Computed values

Sc2CH2 [I-4m2] | PBEsol | E_f: -0.24 eV/atom
As1 In3 Sb2 [Cc], P1-ordered, unlike-pair fraction 56% | PBE | relative energy E_rel (reference: Imm2 ordering): -1.058 meV/atom
ordered MoSe1.5Te0.5 [P3m1], biaxial ε∥ = -1.2%, (0001) plane | LDA | computed minimum direct band gap: 1.183 eV; vs observed: MoSe1.5Te0.5 (alloy, P63/mmc): optical gap 1.42 eV (1 layer, photoluminescence peak)
ordered Hf0.5Ti0.5N [P4/mmm] | r2SCAN | DOS within ~0.2 eV of EF: 0.406 states/eV per atom | average electron speed at the Fermi level: 7.421 10⁵ m/s
Ag3 Bi1 [Pm-3m] | SevenNet-l3i5 (machine-learned potential) | longitudinal sound velocity vl (polycrystalline): 2.691 km/s | polycrystalline transverse sound velocity: 0.931 km/s | Debye temperature from elastic constants: 113.9 K
NbN [Fm-3m] | r2SCAN (remark: doubtful: it includes the strain energy of another functional's geometry) | relative energy E_rel (reference: P63/mmc structure): 203.2 meV/atom
theta-alumina [C2/m], uniaxially strained by +0.8% along [010] | rigid-ion Morse (force field) | energy relative to the unstrained structure: 0.548 meV/atom | uniaxial stress (tension positive): 2.377 GPa
Cu2AlGaO4 [P-3m1] | PBEsol | B0: 174 GPa
ordered Sn0.25Ge0.25Si0.5O2 [Imm2], +1.5% [010] uniaxial strain, lateral dimensions fixed | PBEsol | computed electronic band gap: 2.44 eV
CoIrNi2Ge4 [Pm] | PBEsol | DOS within ~0.2 eV of EF: 0.327 states/eV per atom
MnTe [P63/mmc], at 6 GPa | LDA | average electron speed at the Fermi level: 3.116 10⁵ m/s | largest on-site spin moment: 3.770 μ_B; vs observed: MnTe (NiAs type, P63/mmc) at ambient pressure: ordered moment 5 μB (for Mn)
ordered In0.5Ga0.5N [P-4m2] | WC | c33: 206.0 GPa | c44: 93.01 GPa | polycrystalline Poisson's ratio ν (Hill average): 0.309 | Vickers hardness predicted by an empirical model: 9.865 GPa | longitudinal sound velocity vl (polycrystalline): 6.032 km/s | polycrystalline transverse sound velocity: 3.172 km/s